First-principles data

[evGW0 from r2SCAN] PbTe3 [#11]: evGW0 direct band gap = 0.73 eV
[evGW0 from r2SCAN] ordered Hg0.2Cd0.8S [#160]: evGW0 direct band gap = 1.73 eV
[evGW0 from r2SCAN] pyrochlore yttrium pyrogermanate: evGW0 direct band gap = 6.17 eV
[evGW0 from r2SCAN] SrBi2O6 [P-31m]: evGW0 direct band gap = 3.52 eV
[evGW0 from r2SCAN] tetragonal strontium magnesium tungstate: evGW0 direct band gap = 5.46 eV [measured: optical gap = 3.6 eV (onset of absorption, approximate)]
[evGW0 from r2SCAN] MgZn3O4 [Cm]: evGW0 direct band gap = 4.05 eV [measured: Mg0.25Zn0.75O (alloy, wurtzite, P63mc): band gap = 3.8 eV (film, 300 K, optical absorption)]
[evGW0 from r2SCAN] ZnAlAsS [#160]: evGW0 direct band gap = 2.80 eV
[evGW0 from r2SCAN] Hf2(CN2)N2 [#164]: evGW0 direct band gap = 4.18 eV
[evGW0 from r2SCAN] ZrSnSe4 [#164]: evGW0 direct band gap = 1.95 eV
[evGW0 from r2SCAN] LaZnPO [#129]: evGW0 direct band gap = 1.85 eV [measured: band gap = 1.5 eV (approximate)]
[evGW0 from r2SCAN] tetragonal thallium monoselenide: evGW0 direct band gap = 1.41 eV [measured: smallest direct gap = 0.99 eV (in the basal plane, polarised optical measurement)]
[evGW0 from r2SCAN] brownmillerite Sr2In2O5 [Ima2]: evGW0 direct band gap = 3.07 eV
[evGW0 from r2SCAN] orthorhombic iron disilicide: evGW0 direct band gap = 1.14 eV [measured: smallest direct gap = 0.85 eV (β, 298 K, optical measurements)]
[evGW0 from r2SCAN] Ti3Sn7O20 [Cmmm]: evGW0 direct band gap = 4.56 eV
[evGW0 from r2SCAN] alpha-tin monoselenide: evGW0 direct band gap = 1.59 eV [measured: smallest direct gap = 1.3 eV (bulk)]
[evGW0 from r2SCAN] magnesium tetraphosphide [#14]: evGW0 direct band gap = 1.59 eV